At the DFT (PBEsol) level, AuAlS2 (gold aluminum sulfide) [C2/c, #15] (biaxially strained by +0.75% in the (001) plane) shows a cell volume per atom of 18.7 Å3/atom.
At the HSEsol level, VCo3Zn2 intermetallic [P4/mmm, #123] shows a cell volume per atom of 11.1 Å3/atom.
At the TASK level, Li2O [P42/mnm] (+3% biaxial strain in the (001) plane, other dimensions held) shows a computed direct gap Eg,dir of 5.441 eV.
At the vdW-DF-cx level, Pt2Cu2AsPS4 [Cm, #8] (12 GPa) shows a cell volume per atom of 15.8 Å3/atom.
At the TASK level, NaLiIn2Se4 (sodium lithium indium selenide) [I-4, #82] shows a conduction-band effective mass of 0.39 m_0.
According to DFT (PBEsol), Ba2Ag5SbSe5S [Cm, #8] has a cell volume per atom of 24.3 Å3/atom.
At the DFT (PBEsol) level, Sc3AlN4 (scandium aluminum nitride) [Pm-3m, #221] (2 GPa) (remark: without LO-TO splitting) shows a highest-frequency Γ mode without LO–TO splitting of 566 cm^-1.
According to hybrid DFT (HSE06), Sc2TiZn intermetallic [P4/mmm, #123] has a computed electronic band gap of 0.00 eV.
At the DFT (r2SCAN) level, ScAgCd2 intermetallic [Fm-3m, #225] (remark: without LO-TO splitting) shows a highest-frequency Γ mode without LO–TO splitting of 209 cm^-1.
According to DFT (PBEsol), CePtIn3 [I4mm] has a cell volume per atom of 23.5 Å3/atom.
According to DFT (PBEsol), Zr2Pt2AlSb [I-42d] (remark: doubtful) has a static relative permittivity of 21.7.
According to DFT (PBEsol), LaSiAl [P6_3/mmc, #194] has a ρab (phonon-limited, 300 K) of 24.89 μΩ cm, a phonon-limited resistivity along the c axis at room temperature of 40.67 μΩ cm, a dimensionless electron–phonon coupling λel-ph of 0.164 and an electron mean free path at room temperature of 14.34 nm.
At the PET-MAD-S 1.6 (machine-learned potential) level, Ba2Zn2BiSbF2 [P4mm, #99] shows a cell volume per atom of 24.6 Å3/atom.
At the r2SCAN+D3(BJ) level, FrScSe2 (francium scandium selenide) [P6_3/mmc, #194] shows a computed electronic band gap of 1.70 eV.
At the hybrid DFT (HSE06) level, Li2CdSiSe2STe [Cm, #8] (biaxially strained by +0.8% in the (001) plane) shows a computed direct gap Eg,dir of 2.710 eV.
Experiment gives SrIn2O4 (Pnma) a volume of 13.10 Å³/atom (diffraction). At the DFT (r2SCAN) level, strontium indate [P2_1/m, #11] shows a cell volume per atom of 14.7 Å3/atom.
According to hybrid DFT (HSE06), Hf4N (hafnium nitride) [Cmmm, #65] (remark: doubtful: it includes the strain energy of another functional's geometry) has an enthalpy of formation of -0.78 eV atom⁻¹.
According to MS-PBEl, Ca2ThS4 (calcium thorium sulfide) [Cmmm, #65] (-3% [001] uniaxial strain) has a cell volume per atom of 28.0 Å3/atom.
At the hybrid DFT (HSE06) level, BaSrLaRuO6 [R3] (remark: not the ground state) shows a computed electronic band gap of 2.31 eV.
At the DFT (r2SCAN) level, CaTaIr intermetallic [P4/nmm, #129] shows an enthalpy of formation of -0.50 eV atom⁻¹.
Measurements on HgS (F-43m) find a volume of 25.05 Å³/atom (diffraction). At the Stillinger-Weber (force field) level, beta-HgS [F-43m] shows a cell volume per atom of 25.1 Å3/atom.
At the hybrid DFT (HSE06) level, LaRu intermetallic [P6_3/mmc, #194] shows a lowest q = 0 optical phonon frequency ν_opt (minus sign if imaginary) of 58.01 cm^-1.
At the HISS level, LuSbO4 [I4_1/a, #88] (remark: without LO-TO splitting) shows a highest-frequency Γ mode without LO–TO splitting of 791 cm^-1.
At the DFT (PBEsol) level, Hf4PdPt3Ge4 (hafnium palladium platinum germanide) [P-43m, #215] shows a compression modulus of 160 GPa.